We ran PET-OMat-S (machine-learned potential) on h-TiAl$_{2}$ and found that its lowest optical phonon frequency at Γ (imaginary shown as negative) is 212.5 cm⁻¹.
When Al3 As2 Ga1 N2 in Fmm2 is calculated with vdW-DF-C09, the density of states within about 0.2 eV of the Fermi energy is 0.157 states/eV per atom.
We ran PET-MAD-S 1.6 (machine-learned potential) on C54 TiSi$_{2}$ in Fddd and found that its mean atomic volume is 13.9 Å³/atom. Measurements on it find a volume of 14.14 Å³/atom (diffraction).
We ran PET-MAD-S 1.6 (machine-learned potential) on Rb2NiTe2 in Immm (+3% shear strain between [100] and [010]) and found that its lowest optical phonon frequency at Γ (imaginary shown as negative) is 42.50 cm⁻¹.
We ran DFT-PBE on PtCu3 in Pm-3m (at 7.5 GPa) and found that its mean atomic volume is 12.5 Å³/atom.
When In2TeSe in Cm (-1.6% uniaxial strain along [100]) is calculated with PBE+D4, the total energy per atom referenced to zero strain is 1.241 meV per atom and the σ$_{uniaxial}$ (tensile > 0) is -0.769 GPa.
When Ca2 O8 Pb1 V2 in R3m is calculated with PBE+U, the maximum atom-resolved spin moment is 0.000 μ_B.
We ran DFT-PBEsol on La2 O6 Sc1 Y1 in P3m1 and found that its mass density is 6.032 g cm⁻³, its ⟨d$_{NN}$⟩ is 2.271 Å, its a is 3.747 Å, its lattice constant c is 11.49 Å and its average distance from the Sc site to its 4 nearest neighbors is 2.153 Å.
We ran DFT-PBEsol on Cr3 N6 Nb2 W1 in Cmmm and found that its density of states within about 0.4 eV of the Fermi energy is 0.519 states/eV per atom, its spin polarization near the Fermi level is 4.24 % and its maximum atom-resolved spin moment is 2.132 μ_B.
We ran DFT (LDA) on O2 Ti1 in P6$_{4}$22 (-3% biaxial (0001) strain at constant perpendicular cell length) and found that its m$_{e}$* is 1.18 m₀. As measured, unstrained O2 Ti1 (anatase, I41/amd) has an electron mass of 1 m_e (approximate).
We ran DFT-PBEsol on Co2 Ni1 Ru1 in Cmmm and found that its total magnetic moment per atom is 0.82 μB per atom.
We ran optB88-vdW on Al1 Nb1 O4 in P-4m2 (P = 2 GPa) (remark: doubtful) and found that its m$_{e}$* is 0.73 m₀.